compound, symmetry, case, functional, remark, result, observed
C (carbon), Fd3̄m, +2.4% uniaxial strain along [111], PET-OMat-S (machine-learned potential), -, "isotropic average of the lattice thermal conductivity tensor at 300 K 1973 W/m-K; κ_L perpendicular to c at 300 K 2010 W/m-K; lattice thermal conductivity parallel to c (300 K) 1897 W/m-K; κ_l,avg (300 K, no isotope scattering) 2779 W/m-K", "unstrained C (Fd-3m): thermal conductivity = 2200 W/(m K) (300 K); unstrained C (diamond, Fd-3m): thermal conductivity = 2000 W/(m K)"
InGa₂As₃, C222₁, -, PET-OMat-S (machine-learned potential), -, "isotropic average of the lattice thermal conductivity tensor at 300 K 13.18 W/m-K; κ_l,avg (300 K, no isotope scattering) 13.25 W/m-K", -
chalcopyrite magnesium silicon phosphide, I4̄2d, at 1 GPa, PET-OMAD-S (machine-learned potential), -, "isotropic average of the lattice thermal conductivity tensor at 300 K 14.72 W/m-K; κ_L perpendicular to c at 300 K 15.21 W/m-K; lattice thermal conductivity parallel to c (300 K) 13.73 W/m-K; κ_l,avg (300 K, no isotope scattering) 14.98 W/m-K", -
magnesium aluminate spinel, Fd3̄m, -, PET-MAD-S 1.6+D3(BJ) (machine-learned potential), -, "isotropic average of the lattice thermal conductivity tensor at 300 K 36.34 W/m-K; κ_l,avg (300 K, no isotope scattering) 36.91 W/m-K", "thermal conductivity = 14.6 W/(m K) (spinel, 300 K)"
antifluorite lithium oxide, -, -, PET-OMAD-S (machine-learned potential), -, "isotropic average of the lattice thermal conductivity tensor at 300 K 18.74 W/m-K; κ_l,avg (300 K, no isotope scattering) 19.30 W/m-K", -
Li2CuAs, F-43m, -, r²SCAN, doubtful: two programs disagree under PBEsol, "isotropic average of the lattice thermal conductivity tensor at 300 K 2.640 W/m-K; κ_l,avg (300 K, no isotope scattering) 2.662 W/m-K", -
B1 aluminum nitride, -, -, r²SCAN, -, "isotropic average of the lattice thermal conductivity tensor at 300 K 80.07 W/m-K; κ_l,avg (300 K, no isotope scattering) 80.13 W/m-K", AlN (P63mc): thermal conductivity = 285 W/(m K) (300 K)
SnSi7, Pmm2, at 1.5 GPa, PET-OMat-S (machine-learned potential), -, "isotropic average of the lattice thermal conductivity tensor at 300 K 37.95 W/m-K; κ_l,avg (300 K, no isotope scattering) 40.68 W/m-K", -
KAlO₂ (potassium aluminate), P3̄m1, -, PET-MAD-S 1.6 (machine-learned potential), -, "isotropic average of the lattice thermal conductivity tensor at 300 K 13.56 W/m-K; κ_L perpendicular to c at 300 K 14.90 W/m-K; lattice thermal conductivity parallel to c (300 K) 10.88 W/m-K; κ_l,avg (300 K, no isotope scattering) 13.64 W/m-K", -
ordered Mg₀.₅Zn₀.₅O, Pmmn, at 12 GPa, PET-OMat-S (machine-learned potential), -, "isotropic average of the lattice thermal conductivity tensor at 300 K 15.61 W/m-K; κ_l,avg (300 K, no isotope scattering) 15.93 W/m-K", -
NaIrS2, R-3m, -, r²SCAN, -, "isotropic average of the lattice thermal conductivity tensor at 300 K 12.00 W/m-K; κ_L perpendicular to c at 300 K 16.99 W/m-K; κ_l,avg (300 K, no isotope scattering) 12.07 W/m-K", -
Ge (germanium), -, -, GGA-PBEsol, -, "isotropic average of the lattice thermal conductivity tensor at 300 K 51.71 W/m-K; κ_l,avg (300 K, no isotope scattering) 57.41 W/m-K", "thermal conductivity = 0.58 W/(cm K) (300 K, intrinsic)"
ordered ScAuSn₀.₇₅Ge₀.₂₅, P4̄3m, -, r²SCAN, -, "isotropic average of the lattice thermal conductivity tensor at 300 K 9.094 W/m-K; κ_l,avg (300 K, no isotope scattering) 9.149 W/m-K", -
CuYS₂, Pnma, -, PET-MAD-S 1.6 (machine-learned potential), -, "isotropic average of the lattice thermal conductivity tensor at 300 K 2.171 W/m-K; κ_l,avg (300 K, no isotope scattering) 2.176 W/m-K", -
Al₂S₃ (aluminum sulfide), I4₁md, -, PET-MAD-S 1.6+D3(BJ) (machine-learned potential), -, "isotropic average of the lattice thermal conductivity tensor at 300 K 8.701 W/m-K; κ_L perpendicular to c at 300 K 8.686 W/m-K; lattice thermal conductivity parallel to c (300 K) 8.733 W/m-K; κ_l,avg (300 K, no isotope scattering) 8.752 W/m-K", -
GaAl2As2Sb, I-4m2, +2.25% uniaxial strain along [100], PET-OMat-S (machine-learned potential), -, "isotropic average of the lattice thermal conductivity tensor at 300 K 24.59 W/m-K; κ_L perpendicular to c at 300 K 27.58 W/m-K; κ_l,avg (300 K, no isotope scattering) 24.95 W/m-K", -
ordered In₀.₄Al₀.₆As, I4̄m2, -, PET-OMAD-S (machine-learned potential), -, "isotropic average of the lattice thermal conductivity tensor at 300 K 14.34 W/m-K; κ_L perpendicular to c at 300 K 17.04 W/m-K; κ_l,avg (300 K, no isotope scattering) 14.36 W/m-K", -
rhombohedral Al4C3, R-3m, -, PET-OMAD-S (machine-learned potential), -, "isotropic average of the lattice thermal conductivity tensor at 300 K 22.17 W/m-K; κ_L perpendicular to c at 300 K 23.77 W/m-K; lattice thermal conductivity parallel to c (300 K) 18.97 W/m-K; κ_l,avg (300 K, no isotope scattering) 22.21 W/m-K", -
ordered In₀.₅Ga₁.₅O₃, R3̄, -, PET-MAD-S 1.6 (machine-learned potential), -, "isotropic average of the lattice thermal conductivity tensor at 300 K 5.593 W/m-K; κ_L perpendicular to c at 300 K 5.782 W/m-K; lattice thermal conductivity parallel to c (300 K) 5.216 W/m-K; κ_l,avg (300 K, no isotope scattering) 5.606 W/m-K", -
HfGeO4, I41/amd, -, r²SCAN, -, "isotropic average of the lattice thermal conductivity tensor at 300 K 13.32 W/m-K; κ_L perpendicular to c at 300 K 12.71 W/m-K; lattice thermal conductivity parallel to c (300 K) 14.55 W/m-K; κ_l,avg (300 K, no isotope scattering) 13.42 W/m-K", -
BaSrAlTaO₆, F4̄3m, -, r²SCAN, doubtful: two programs disagree under PBEsol, "isotropic average of the lattice thermal conductivity tensor at 300 K 7.613 W/m-K; κ_l,avg (300 K, no isotope scattering) 7.633 W/m-K", -
Mg₂CdO₃, P3̄m1, -1.6% biaxial strain in the (10-10) plane, PET-MAD-S 1.6 (machine-learned potential), -, "isotropic average of the lattice thermal conductivity tensor at 300 K 10.49 W/m-K; κ_L perpendicular to c at 300 K 11.60 W/m-K; lattice thermal conductivity parallel to c (300 K) 8.290 W/m-K; κ_l,avg (300 K, no isotope scattering) 10.84 W/m-K", -
GaSb (gallium antimonide), -, +1% biaxial strain in the (001) plane, PET-OMat-S (machine-learned potential), -, "isotropic average of the lattice thermal conductivity tensor at 300 K 23.71 W/m-K; κ_L perpendicular to c at 300 K 23.81 W/m-K; lattice thermal conductivity parallel to c (300 K) 23.53 W/m-K; κ_l,avg (300 K, no isotope scattering) 24.19 W/m-K", "unstrained GaSb (F-43m): thermal conductivity = 40 W/(m K) (300 K); unstrained GaSb (zincblende, F-43m): thermal conductivity = 0.35 W/(cm K) (300 K), thermal conductivity = 33 W/(m K) (298 K)"
CsNaS, P4/nmm, -, PET-OMAD-S (machine-learned potential), -, "isotropic average of the lattice thermal conductivity tensor at 300 K 1.226 W/m-K; κ_L perpendicular to c at 300 K 1.354 W/m-K; lattice thermal conductivity parallel to c (300 K) 0.972 W/m-K; κ_l,avg (300 K, no isotope scattering) 1.227 W/m-K", -
ordered Zn₀.₅Cd₀.₅Te, P4̄m2, 2 + 2 superlattice, GGA-PBEsol, -, "isotropic average of the lattice thermal conductivity tensor at 300 K 4.858 W/m-K; κ_L perpendicular to c at 300 K 5.305 W/m-K; lattice thermal conductivity parallel to c (300 K) 3.965 W/m-K; κ_l,avg (300 K, no isotope scattering) 4.955 W/m-K", "Zn0.5Cd0.5Te (alloy, F-43m): thermal conductivity = 2.473 W/(m K) (295 K, photopyroelectric diffusivity and effusivity)"
In3GaN4, P-43m, -, r²SCAN, -, "isotropic average of the lattice thermal conductivity tensor at 300 K 74.83 W/m-K; κ_l,avg (300 K, no isotope scattering) 76.38 W/m-K", -
Zn4TeS3, P63mc, -, PET-OMat-S (machine-learned potential), -, "isotropic average of the lattice thermal conductivity tensor at 300 K 11.21 W/m-K; κ_L perpendicular to c at 300 K 10.33 W/m-K; lattice thermal conductivity parallel to c (300 K) 12.97 W/m-K; κ_l,avg (300 K, no isotope scattering) 11.82 W/m-K", -
Al₃As₂Sb, P3m1, at 4 GPa, PET-MAD-S 1.6 (machine-learned potential), -, "isotropic average of the lattice thermal conductivity tensor at 300 K 24.85 W/m-K; κ_L perpendicular to c at 300 K 29.62 W/m-K; lattice thermal conductivity parallel to c (300 K) 15.32 W/m-K; κ_l,avg (300 K, no isotope scattering) 25.01 W/m-K", -
InAl₂PAs₂, Imm2, at 0.5 GPa, PET-MAD-S 1.6+D3(BJ) (machine-learned potential), -, "isotropic average of the lattice thermal conductivity tensor at 300 K 26.01 W/m-K; κ_l,avg (300 K, no isotope scattering) 26.06 W/m-K", -
ordered Sc₀.₄In₀.₄Ga₀.₂N, R3̄m, -, r²SCAN, doubtful, "isotropic average of the lattice thermal conductivity tensor at 300 K 5.859 W/m-K; κ_L perpendicular to c at 300 K 6.814 W/m-K; lattice thermal conductivity parallel to c (300 K) 3.949 W/m-K; κ_l,avg (300 K, no isotope scattering) 5.874 W/m-K", -
1T-HfSe2, P-3m1, -, PET-OMat-S+D3(BJ) (machine-learned potential), -, "isotropic average of the lattice thermal conductivity tensor at 300 K 6.731 W/m-K; κ_L perpendicular to c at 300 K 9.068 W/m-K; lattice thermal conductivity parallel to c (300 K) 2.057 W/m-K; κ_l,avg (300 K, no isotope scattering) 6.808 W/m-K", -
Y₂CN₂O₂, P6₃/mmc, -, PET-MAD-S 1.6 (machine-learned potential), -, "isotropic average of the lattice thermal conductivity tensor at 300 K 9.378 W/m-K; κ_L perpendicular to c at 300 K 10.48 W/m-K; lattice thermal conductivity parallel to c (300 K) 7.165 W/m-K; κ_l,avg (300 K, no isotope scattering) 9.381 W/m-K", -